formula & symmetry & system & functional & remark & result & measured \\
\hline
tetragonal Cu2TiW & P4mm & - & EAM (force field) & doubtful: it relaxed to a cell whose proportions differ from the given one's by over 8% & elastic modulus C44 93.46 GPa; ν_H 0.320; polycrystalline longitudinal elastic wave velocity v_l 4.880 km/s; v_t (polycrystal) 2.513 km/s; Debye temperature Θ_D from the average sound velocity 343.2 K & - \\
rhombohedral As2BIn4P3 & R3m & - & DFT-PBE & - & average volume per atom 25.0 Å³ per atom & - \\
cubic BaZrO3 & Pm-3m & +2% biaxial strain in the (110) plane & rigid-ion Morse (force field) & - & average volume per atom 15.2 Å³ per atom & unstrained BaZrO3 (Pm-3m): volume = 14.73 Å³/atom (diffraction) \\
TiS2 & - & sheet & DFT-PBE & - & valence band maximum below the vacuum level 5.75 eV & - \\
orthorhombic Co3La2 & Cmce & +2.4% uniaxial strain along [001] & DFT (LDA) & - & mean density of states in a window of roughly ±0.2 eV centred on E_F 0.969 states/eV per atom; spin polarisation in the vicinity of the Fermi level -31.06 %; largest local magnetic moment (spin contribution) 0.887 μB & unstrained Co3La2 (Cmce): ordered moment = 0.35 μB (powder, for Co, neutron diffraction) \\
trigonal C5Si3 & P3m1 & - & DFT-PBEsol & - & formation enthalpy 0.49 eV atom⁻¹ & - \\
monoclinic Ge3Ni2Pt2Si & Pm & - & revTPSS & - & theoretical band gap 0.00 eV & - \\
monoclinic CdSe2Te2Zn3 & Pm & at 1 GPa & HSE06@PBE & - & theoretical band gap 1.44 eV & - \\
ScInO3 & Cm & - & MACE-MPA-0 (machine-learned potential) & - & incompressibility 139 GPa & - \\
trigonal lanthanum yttriate (LaYO3) & P3m1 & +1.2% biaxial strain in the (0001) plane & DFT-PBE & without LO-TO splitting & highest phonon wavenumber at q = 0 (without LO–TO splitting) 480 cm^-1 & - \\
Cd3In & Immm & -0.8% uniaxial strain along [100] & DFT (r2SCAN) & - & mean density of states in a window of roughly ±0.2 eV centred on E_F 0.289 states/eV per atom; average electron speed at the Fermi level 13.20 10⁵ m/s & - \\
orthorhombic BaCaO6Zr2 & Cmmm & - & PBE+rVV10L & doubtful: it includes the strain energy of another functional's geometry & total-energy difference E − E_Amm2 1.54 meV/atom & - \\
hexagonal AsBr2KSn2 & P-6m2 & - & PET-MAD-S 1.6 (machine-learned potential) & - & incompressibility 31 GPa & - \\
Bi3SbTe6 & - & 2D form, +2% uniaxial strain along a shortest lattice vector & PET-MAD-S 1.6+D3(BJ) (machine-learned potential) & - & energy difference ΔE with respect to the unstrained lattice 1.736 meV/atom; uniaxial stress as force per unit width (positive for tension) 0.843 N/m & - \\
rhombohedral Br12Cs4InNb & R-3m & +1.6% uniaxial strain along [11-20] & PET-MAD-S 1.6 (machine-learned potential) & - & energy difference ΔE with respect to the unstrained lattice 0.215 meV/atom; longitudinal stress in uniaxial tension (+) or compression (−) 0.140 GPa & - \\
thortveitite-type indium digermanate & C2/m & - & DFT-PBE & - & theoretical band gap 1.76 eV & band gap = 4.43 eV \\